Calculated properties

crystal	symmetry	case	measured	functional	remark	result
MoP2	C2/m	-	-	PBEsol	without LO-TO splitting	highest optical phonon frequency at Γ 478 cm⁻¹
V4WRu	P4/mmm	-	-	TPSS	-	average volume per atom 13.5 Å³/atom
CrB-type niobium monoboride	Cmcm, orthorhombic	under biaxial strain of +3% in the (010) plane	unstrained NbB (B_f, Cmcm): band gap 0 eV (a metal, no gap)	PBEsol+DMFT	-	calculated E_gap 0.00 eV
LaAuGe	P-6m2, hexagonal	-	LaAuGe (P63mc): volume 23.45 Å³/atom (diffraction)	r2SCAN	-	average volume per atom 24.1 Å³/atom
HgTlAs3O6	R3, rhombohedral	-	-	r2SCAN+rVV10	-	ΔH_f -1.04 eV per atom
Cr2MoSi	Ama2, orthorhombic	-	-	r2SCAN	-	mean interatomic distance between chromium and its 14 nearest neighbouring atoms 2.690 Å
HfLiNi	I4mm, tetragonal	-	-	optPBE-vdW	-	average volume per atom 15.4 Å³/atom
Ba2Sb2O2Te3	C2/m, monoclinic	-	-	LDA	-	calculated E_gap 0.66 eV
BaAgZnGa2	I-4m2	-	-	HSE06	-	lowest Γ-point phonon frequency excluding acoustic modes (imaginary reported as negative) 48.94 cm⁻¹
ScRhZn4	F-43m	-	-	SevenNet-0 (machine-learned potential)	-	ΔH_f -0.39 eV per atom
Ca2BiSb2	Immm, orthorhombic	under biaxial strain of +1.2% in the (100) plane	-	r2SCAN	without LO-TO splitting	highest optical phonon frequency at Γ 176 cm⁻¹
Ca2MgTe3	P-3m1, trigonal	-	-	PBEsol	-	average volume per atom 29.4 Å³/atom
NaLiMgTe2	I-4m2, tetragonal	-	-	HSE06	-	calculated lowest direct band-gap energy E_dir 2.637 eV
HfCdGa2	P4/mmm, tetragonal	-	-	MS-PBEl	-	electronic density of states near the Fermi level (within about 0.2 eV) 0.323 states/eV per atom; avg. Fermi velocity v_F 7.751 10⁵ m/s
ScGa2Cu3O6	C2/m, monoclinic	-	-	r2SCAN	-	density 5.630 g/cm³; avg. NN distance r_NN 1.894 Å; unit cell dimension a 5.293 Å; b 9.165 Å; lattice parameter c 5.994 Å; interaxial angle β in the conventional cell 107.1 degrees
ZrGe	Cmcm	-	-	r2SCAN	without LO-TO splitting	highest optical phonon frequency at Γ 251 cm⁻¹